Calculated properties

the study of doping limits (r²SCAN, against HSE06's band edges) run on Zn2GeSe4 [I-42m] finished: n-type Fermi-level pinning position below the conduction band edge = 0.59 eV, p-type Fermi level limit above Ev = 0.44 eV, min(n-type doping limit below CBM, p-type doping limit above VBM) = 0.44 eV
r²SCAN run on PrAg8Al4(310) slab [I4/mmm] finished: surface energy = 1.2 J/m^2
r²SCAN run on Pt15ZnSi8 [I-4m2], dilute Zn solute (remark: with the Zn on Si) finished: dopant solution energy = -1.04 eV, dissolution energy per dopant atom at saturation = 0.01 eV, change in supercell volume induced by a single dopant atom = 1.8 Å3, solute-vacancy binding energy = -0.23 eV
r²SCAN+rVV10 run on Hg2SnSiP4(101) slab [I-4] (remark: may be polar) finished: surface energy = 0.8 J/m^2
r²SCAN+rVV10 run on CuInSiTe4(102) slab [I-4] finished: surface energy = 0.5 J/m^2
LDA run on inverse spinel MgIn2S4 [Imma] finished: compression modulus = 77 GPa
r²SCAN run on UFeGa5(001) slab [P4/mmm] finished: Ead (intact NH3, r2SCAN) = -0.86 eV
r²SCAN+rVV10 run on Rb3Bi2I6Cl3(10-10) slab [P-3m1] (remark: perhaps lowered by a distortion) finished: surface energy = 0.1 J/m^2
r²SCAN+rVV10 run on PtSe4 [P21/c] finished: shear modulus = 20 GPa, Young's modulus (Y) = 51 GPa
r²SCAN run on beta-Ti6Sn5 finished: equilibrium crystal shape (ECS) elongation = 1, flatness of the Wulff construction = 1.129, area-weighted mean surface energy from the Wulff construction = 1.32 J/m^2, energy of formation for a particle 5 nanometres in size = -0.194 eV atom⁻¹, degree of sphericity of the equilibrium crystal habit = 0.94
HSE06 run on PbZn11Mo12O48 [C2] finished: magnetic moment = 0.0 μB per atom
r²SCAN run on La3AlO6 [R-3] finished: shear modulus = 39.8 GPa, Young's modulus (Y) = 109 GPa
r²SCAN+rVV10 run on Cd2InBi5 [Cm] finished: equilibrium crystal shape (ECS) elongation = 1.1, flatness of the Wulff construction = 1.04, proportion of the equilibrium particle surface occupied by the dominant facet type = 27 %, area-weighted mean surface energy from the Wulff construction = 0.433 J/m^2, energy of formation for a particle 5 nanometres in size = 0.197 eV atom⁻¹, degree of sphericity of the equilibrium crystal habit = 0.94
HSE06 run on theta-Al2O3 [C2/m] finished: calculated smallest direct band-gap energy Eg,dir = 6.88 eV [experiment: Al2O3 (sapphire, R-3c): band gap = 9.0 eV (300 K)]
r²SCAN run on zinc blende GaN finished: cell volume per atom = 11 Å^3/atom [experiment: GaN (P63mc): volume = 11.52 Å³/atom (diffraction)]
a search for surface states (r²SCAN) run on Ba2AuScO4 [P4/mmm] (remark: may differ on a face or cut of like energy) finished: calculated energy depth to which empty surface states extend into the bandgap = 0.00 eV, calculated extent of occupied surface states into the band gap = 0.55 eV, calculated portion of the bandgap spanned by surface states = 0.55 eV